r²SCAN+D3(BJ) predicts that carbon dioxide-III (P = 6 GPa) (remark: without LO-TO splitting) has a highest zone-center phonon of 2417 cm-1. Experimentally, CO2 (alpha-CO2 (cubic), Pa-3) has a highest zone-centre phonon of 2344 cm⁻¹ (film, 65 K, infrared transmission spectroscopy).
DFT (PBEsol) gives Mg2Co2Sn [P4/mbm] (remark: without LO-TO splitting) a highest zone-center phonon of 279 cm-1.
PET-OMat-S (machine-learned potential) gives trigonal Cs₂LiCoI₆ [#164] (remark: without LO-TO splitting) a highest zone-center phonon of 237 cm-1.
Stillinger-Weber (force field) gives Cd2ZnS2Se [P3m1] (remark: without LO-TO splitting) a highest zone-center phonon of 422 cm-1.
MACE-MPA-0 (machine-learned potential) gives orthorhombic Mn₃Ga [#25] (remark: without LO-TO splitting) a highest zone-center phonon of 208 cm-1.
PET-OMAD-S (machine-learned potential) gives monoclinic K₂YBiS₄ [#10] (remark: without LO-TO splitting) a highest zone-center phonon of 258 cm-1.
DFT (PBEsol) gives tetragonal UFe₂P₂ [#129] (remark: without LO-TO splitting) a highest zone-center phonon of 465 cm-1.
AM05+U predicts that trigonal YAuTe₂ [#164] (remark: without LO-TO splitting) has a highest zone-center phonon of 164 cm-1.
PET-OMat-S (machine-learned potential) predicts that Mg4Pt2PdCu [R-3m] (remark: without LO-TO splitting) has a highest zone-center phonon of 294 cm-1.
MACE-MPA-0 (machine-learned potential) predicts that Na4SrCO [P-6m2] (remark: without LO-TO splitting) has a highest zone-center phonon of 391 cm-1.
SevenNet-l3i5 (machine-learned potential) predicts that triclinic CuCoCl₃I [#1] (remark: without LO-TO splitting) has a highest zone-center phonon of 301 cm-1.
DFT (PBEsol) predicts that monoclinic Na₄HClBr₂ [#10] (remark: without LO-TO splitting) has a highest zone-center phonon of 519 cm-1.
DFT (PBEsol) gives MgCd3S2Se2 [R3m] (remark: without LO-TO splitting) a highest zone-center phonon of 313 cm-1.
PET-MAD-S 1.6+D3(BJ) (machine-learned potential) gives triclinic ZnTl₃AsSe₄ [#1] (remark: without LO-TO splitting) a highest zone-center phonon of 224 cm-1.
hybrid DFT (HSE06) predicts that hexagonal TiPdSi [#186] (remark: without LO-TO splitting) has a highest zone-center phonon of 344 cm-1.
EAM (force field) predicts that tetragonal Co₅Al [#123] (remark: doubtful: it relaxed to a cell whose proportions differ from the given one's by over 8%; without LO-TO splitting) has a highest zone-center phonon of 312 cm-1.
PET-OMat-S (machine-learned potential) gives tetragonal Pd₇PbAs₂ [#139] (remark: without LO-TO splitting) a highest zone-center phonon of 209 cm-1.
MACE-MPA-0 (machine-learned potential) gives monoclinic MgCd₂Sc₆Ga₃ [#12] (remark: without LO-TO splitting) a highest zone-center phonon of 277 cm-1.
PET-OMat-S (machine-learned potential) gives tetragonal Lu₄FeCd₃ [#123] (remark: doubtful: it relaxed to a cell whose proportions differ from the given one's by over 8%; without LO-TO splitting) a highest zone-center phonon of 158 cm-1.
MACE-MPA-0 (machine-learned potential) gives trigonal RbMnVF₆ [#149] (remark: without LO-TO splitting) a highest zone-center phonon of 481 cm-1.
MACE-MPA-0 (machine-learned potential) gives tetragonal Mo₄VCo₅ [#123] (remark: without LO-TO splitting) a highest zone-center phonon of 254 cm-1.
DFT (PBEsol) gives orthorhombic RhPS [#31] (remark: without LO-TO splitting) a highest zone-center phonon of 469 cm-1.
PET-OMAD-S (machine-learned potential) predicts that cubic AuBiAs [#198] (remark: without LO-TO splitting) has a highest zone-center phonon of 179 cm-1.
PET-OMat-S (machine-learned potential) predicts that trigonal BeSnZnSe₃ [#156] (remark: doubtful: it relaxed to a cell whose proportions differ from the given one's by over 8%; without LO-TO splitting) has a highest zone-center phonon of 498 cm-1.